Computed values

(100)-oriented Si₃GeSn₂ surface in I4̄m2, no. 119, 6.2 Å film, hydrogen-capped
functional: PW91
remark: doubtful: it includes the strain energy of another functional's geometry
γ (relative to bulk and molecular H₂): 0.141 J/m2

AuScSSe in P3m1, no. 156, ultrathin sheet, 1 layer
functional: DFT (LDA)
remark: doubtful: it includes the strain energy of another functional's geometry
enthalpy of formation: -0.89 eV per atom

(010)-oriented Tl₃AsSe₂S surface in Cm, no. 8, 14.4 Å film
functional: DFT-PBEsol
IP: 4.68 eV

(112̄0)-oriented AlB2-type magnesium diboride surface, 9.1 Å film
functional: vdW-DF-cx
mean density of states in a window of roughly ±0.2 eV centred on EF: 0.261 states/eV per atom

ZrVMnOs in F4̄3m, no. 216
functional: DFT-PBE
enthalpy of formation: -0.22 eV per atom

2H-tungsten disulfide, ultrathin sheet, 3 layers
functional: DFT (LDA)
cleavage energy: 0.30 J/m2

zinc diarsenide in I4₁22, no. 98
functional: DFT-PBEsol
highest Γ-point phonon frequency of the simulation cell: 257.7 cm^-1

(100)-oriented PbCd₄Se₅ surface in Imm2, no. 44, 8.9 Å film
functional: optB88-vdW
IP: 5.29 eV

(110)-oriented YHg surface in Pm3̄m, no. 221, 10.4 Å film
functional: DFT-r2SCAN
mean density of states in a window of roughly ±0.2 eV centred on EF: 1.060 states/eV per atom

ordered Ta₀.₈Nb₀.₂C in I4/mmm, no. 139
functional: SevenNet-l3i5 (machine-learned potential)
G_VRH: 158.7 GPa
Hill-averaged Young's modulus: 408.6 GPa
elastic constant C11: 520.2 GPa
elastic constant C12: 286.7 GPa
elastic constant C13: 151.8 GPa
elastic constant C33: 659.6 GPa

InGaAlAs₃ in Imm2, no. 44
functional: DFT-PBEsol
minimum optical phonon frequency ω_min at the Γ point (imaginary modes negative): 56.10 cm^-1

Cu₄Al₃ in C2/m, no. 12
functional: PW91
mean density of states in a window of roughly ±0.2 eV centred on EF: 0.253 states/eV per atom

(111)-oriented NaTl-type LiCd surface in Fd3̄m, no. 227, 11.5 Å film
functional: BLYP
work function: 3.54 eV

NbNO in I4₁md, no. 109
functional: DFT-PBEsol
calculated lowest direct bandgap: 1.433 eV
experimental value: NbNO (P21/c): band gap = 2.1 eV (film)

(010)-oriented ordered W₀.₅Mo₀.₅ surface in Cmmm, no. 65, 4.4 Å film
functional: LDA (VWN)
mean density of states in a window of roughly ±0.2 eV centred on EF: 1.053 states/eV per atom

(100)-oriented IrSbS surface in Pmn2₁, no. 31, 3.8 Å film
functional: DFT (LDA)
surface energy: 1.14 J/m2

(112̄0)-oriented ordered Al₀.₅Ga₀.₅As surface in P3m1, no. 156, 12.0 Å film
functional: PET-MAD-S 1.6 (machine-learned potential)
surface energy: 0.69 J/m2

LaBiO₃ in R3c, no. 161, germanium substitutional on bismuth, 1 in 6
functional: DFT-PBEsol
cell spin magnetic moment: 1 Bohr magnetons
largest local spin magnetic moment μ_spin: 0.293 Bohr magnetons

ordered Ti₀.₅Hf₀.₅O₂ in F4̄3m, no. 216, silver substitutional on hafnium, 1 in 4
functional: DFT-PBEsol
length of lattice vector a: 8.663 Å
mean dopant-site bond length (CN = 4): 1.980 Å
volume change per atom: 0.715 %

altaite (lead telluride), (001) face, 16.1 Å film
functional: DFT-HSE06
calculated bandgap energy: 1.19 eV
experimental value: bulk PbTe (rock-salt, Fm-3m): band gap = 0.3 eV

WMoSeTe3 in Pm
functional: GLLB-SC
remark: doubtful
directionally averaged hole effective mass (harmonic mean): 2.090 m0

(110)-oriented Heusler Co₂MnGa surface, 8.1 Å film
functional: PET-OMat-S (machine-learned potential)
surface energy: 2.15 J/m2

ZrTa₂ in I4/mmm, no. 139
functional: DFT-PBEsol
length of lattice vector a: 3.348 Å
lattice parameter c: 10.26 Å
density: 13.09 g/cc
mean NN distance: 2.843 Å
shortest interatomic distance: 2.762 Å

Sb2SeSTe in P2/m, Ge substituting for Sb (next to 2 S, 1 Se and 3 Te), 1 in 16
functional: DFT (LDA)
remark: doubtful: it includes the strain energy of another functional's geometry
substitution energy E_sub: 0.12 eV